Computed values

| Formula | Space group | Theory | Remark | Result | expt. |
|---|---|---|---|---|---|
| Cr1 O6 Te1 Yb1 | P-31c | r²SCAN+U | - | ∂Eg/∂p 16.7 meV/GPa; computed volume deformation potential of the band gap aV -2.58 eV; computed volume deformation potential of the minimum direct band gap -2.52 eV; volume scaling exponent of the magnetic moment -0.10; modulus of hydrostatic compression 154 GPa | - |
| C1 N1 | Pnnm | r2SCAN | - | ∂Eg/∂p 15.7 meV/GPa; computed volume deformation potential of the band gap aV -5.46 eV; modulus of hydrostatic compression 347 GPa | bulk modulus 365 GPa (single crystal, single-crystal XRD on decompression) |
| AgBF4 | Cmcm | r2SCAN | - | ∂Eg/∂p 4.3 meV/GPa; computed volume deformation potential of the band gap aV -0.14 eV; modulus of hydrostatic compression 32.2 GPa | - |
| Ag3 O7 P2 | Imma | r2SCAN | - | ∂Eg/∂p -22.5 meV/GPa; computed volume deformation potential of the band gap aV 1.35 eV; computed volume deformation potential of the minimum direct band gap 1.35 eV; volume scaling exponent of the magnetic moment 0.66; modulus of hydrostatic compression 59.9 GPa | - |
| EuIr4In2Ge4 | I-42m | r2SCAN | - | ∂Eg/∂p 3.0 meV/GPa; computed volume deformation potential of the band gap aV -0.45 eV; computed volume deformation potential of the minimum direct band gap -0.06 eV; volume scaling exponent of the magnetic moment 0.04; modulus of hydrostatic compression 148 GPa | - |
| HoMoO4F | P21/c | r2SCAN | 4f levels left out | ∂Eg/∂p 5.0 meV/GPa; computed volume deformation potential of the band gap aV -0.48 eV; computed volume deformation potential of the minimum direct band gap -0.44 eV; modulus of hydrostatic compression 95.7 GPa | - |
| ordered Cd0.75Zn0.25Se | P-43m | r²SCAN+rVV10 | - | ∂Eg/∂p 46.4 meV/GPa; computed volume deformation potential of the band gap aV -2.65 eV; computed volume deformation potential of the minimum direct band gap -2.65 eV; modulus of hydrostatic compression 57.1 GPa | - |
| Ag2 F6 Ru1 | P42/mnm | r2SCAN | - | ∂Eg/∂p -24.7 meV/GPa; computed volume deformation potential of the band gap aV 1.23 eV; computed volume deformation potential of the minimum direct band gap 1.40 eV; volume scaling exponent of the magnetic moment 0.02; modulus of hydrostatic compression 49.9 GPa | - |
| F1 H2 O2 Rb1 | P-421m | r2SCAN | - | ∂Eg/∂p 16.0 meV/GPa; computed volume deformation potential of the band gap aV -0.38 eV; computed volume deformation potential of the minimum direct band gap -0.52 eV; modulus of hydrostatic compression 24.0 GPa | - |
| ordered Mg0.25Hg0.25Zn0.5Se | I-42m | r²SCAN+rVV10 | - | ∂Eg/∂p 56.1 meV/GPa; computed volume deformation potential of the band gap aV -3.32 eV; computed volume deformation potential of the minimum direct band gap -3.32 eV; modulus of hydrostatic compression 59.1 GPa | - |
| ordered Sr0.5Ca0.5RuO4 | P-3m1 | r2SCAN | - | ∂Eg/∂p -11.2 meV/GPa; computed volume deformation potential of the band gap aV 0.62 eV; computed volume deformation potential of the minimum direct band gap 0.77 eV; volume scaling exponent of the magnetic moment 0.06; modulus of hydrostatic compression 55.1 GPa | - |
| ordered Ge0.75Si0.25O2 | P3221 | r2SCAN | - | ∂Eg/∂p 44.8 meV/GPa; computed volume deformation potential of the band gap aV -1.86 eV; computed volume deformation potential of the minimum direct band gap -1.70 eV; modulus of hydrostatic compression 41.5 GPa | - |